Computed values

ordered Sn0.375Si0.625 (space group R3m) / MACE-MPA-0 (machine-learned potential) / cell volume per atom: 25.7 Å³/atom
ordered ZnSe0.5Te0.5 (space group R3m) / PET-OMAD-S (machine-learned potential) / mean phonon thermal conductivity κph at a temperature of 300 K: 11.64 W/m-K / lattice thermal conductivity κ⊥ (normal to c) at 300 K: 11.98 W/m-K / lattice thermal conductivity in the c direction at 300 K: 10.96 W/m-K / directionally averaged lattice thermal conductivity at 300 K without isotope scattering: 12.09 W/m-K
BaCuGe3 (space group I4mm), on the lattice of BaAuGe3 / HSE06 hybrid DFT / computed band gap Eg: 0.00 eV
Na1 Sb1 Se2 (space group R-3m), +1.5% biaxial strain in the (11-20) plane, other dimensions held / r2SCAN meta-GGA / lowest q = 0 optical phonon frequency ν_opt (minus sign if imaginary): 29.70 cm-1
CsMgTlF4 (space group I4mm) / r2SCAN meta-GGA / directional harmonic mean hole mass ⟨1/mh*⟩⁻¹: 1.271 mₑ
ordered AlAs0.2Sb0.8 (space group R3m), +1% uniaxial strain along [1-100] / rMGGAC / computed band gap Eg: 1.45 eV
As1 Ir1 Te1 (space group Pmn21) / SCAN0 / computed band gap Eg: 1.52 eV
In2 Mg1 (space group P-62m) / OFR2 (remark: doubtful) / N(E) within ~0.2 eV of EF: 0.476 states/eV per atom
Ag3 Li1 S1 Se3 Ti1 (space group R3m) / PBEsol+U (remark: doubtful: the cell and its end members may not have kept one structure) / mixing enthalpy with respect to P-43m LiAg3TiSe4 and P-43m LiAg3TiS4: -1.34 meV atom⁻¹
Ag1 Al6 Cu1 Ni4 (space group C2/m) / HSE06 hybrid DFT / ΔHf: -0.50 eV atom⁻¹
H1 P1 Rb1 Sc1 (space group P63mc) / r2SCAN meta-GGA / density ρ: 2.580 g/cm3 / avg. NN distance rNN: 2.311 angstrom / cell parameter a: 4.265 angstrom / unit cell dimension c: 13.27 angstrom / average distance from the Sc site to the atoms in its nearest-neighbour shell: 1.932 angstrom
stannite Cu2CdGeTe4 / DFT-LDA / cell volume per atom: 27.6 Å³/atom
Mo2 Ta3 Ti1 (space group P4/mmm) / DFT (PBEsol) / N(E) within ~0.2 eV of EF: 1.125 states/eV per atom / Voigt–Reuss–Hill shear modulus: 68.29 GPa / VRH Young's modulus: 184.3 GPa / C11: 347.8 GPa / C12: 124.0 GPa / C13: 149.5 GPa
rock-salt VC (space group Fm-3m) / MS-B86bl / N(E) within ~0.4 eV of EF: 0.545 states/eV per atom
Mg2 N3 Ta1 (space group C2/m) / r2SCAN meta-GGA / cell volume per atom: 10.4 Å³/atom
AlGaN2 (space group P-4m2), 3 + 3 superlattice / PET-OMat-S (machine-learned potential) / mean phonon thermal conductivity κph at a temperature of 300 K: 89.16 W/m-K / lattice thermal conductivity κ⊥ (normal to c) at 300 K: 106.7 W/m-K / lattice thermal conductivity in the c direction at 300 K: 54.14 W/m-K / directionally averaged lattice thermal conductivity at 300 K without isotope scattering: 96.76 W/m-K
C1 N4 Si2 (space group Aea2) / r2SCAN meta-GGA / computed smallest valence-to-conduction band gap at the same k-point: 4.966 eV
Co2 Ga1 V1 (space group P4/mmm) / r²SCAN+SOC / magnetization M: 0.50 μ_B/atom; vs experiment: Co2 Ga1 V1 (Fm-3m): saturation moment per atom = 0.48 μB
Ga2 In1 P2 Sb1 (space group Cm) / OFR2 / computed band gap Eg: 0.00 eV
Al1 Nb1 (space group Fd-3m), on the lattice of WAl / HSE12 / N(E) within ~0.2 eV of EF: 0.382 states/eV per atom
Hg1 Ni1 Sn2 Y1 (space group I-4m2) / HSE06 hybrid DFT / ΔHf: -0.24 eV atom⁻¹
As1 Cl1 Se1 (space group R3m) / PET-OMAD-S+D3(BJ) (machine-learned potential) / cell volume per atom: 22.5 Å³/atom
Ca1 Ge1 Mg1 (space group P4/nmm) / DFT (PBEsol) / C44: 35.15 GPa / Poisson's ratio (Voigt–Reuss–Hill average): 0.210 / longitudinal sound velocity vl (polycrystalline): 5.380 km s⁻¹ / polycrystalline transverse sound velocity: 3.260 km s⁻¹ / Debye temperature from elastic wave velocities: 376.2 K
In2 Pt1 Zn1 (space group P63/mmc) / HSEsol / N(E) within ~0.2 eV of EF: 0.381 states/eV per atom
S1 Sb1 Y1 Zn1 (space group R-3m) / PET-OMAD-S+D3(BJ) (machine-learned potential) / cell volume per atom: 22.8 Å³/atom
InB3Sb2As2 (space group R3m) / DFT (PBEsol) / ΔHf: 0.31 eV atom⁻¹
C1 Ga1 Lu1 O1 (space group R-3m) / DFT (PBEsol) / directional harmonic mean hole mass ⟨1/mh*⟩⁻¹: 0.289 mₑ / Voigt–Reuss–Hill shear modulus: 104.3 GPa / VRH Young's modulus: 258.5 GPa / C11: 333.6 GPa / C12: 78.70 GPa
O8 Ti1 Zn6 (space group Fm-3m), +1.5% uniaxial strain along [111], other dimensions held / HSE06 hybrid DFT / computed smallest valence-to-conduction band gap at the same k-point: 3.206 eV
Br1 O2 P1 Pb1 (space group I4mm) / PET-OMAD-S (machine-learned potential) / cell volume per atom: 17.0 Å³/atom
Cs2 S2 Se1 (space group Cmc21) / DFT-LDA / me*: 0.53 mₑ
Ac1 K2 La1 Te4 (space group P2/m) / r2SCAN meta-GGA / average of the 6 shortest interatomic distances from the Te site: 3.442 angstrom
MgSnO3 (magnesium metastannate) (space group P21/m), +1.5% biaxial strain in the (001) plane / SOGGA11-X / computed smallest valence-to-conduction band gap at the same k-point: 5.376 eV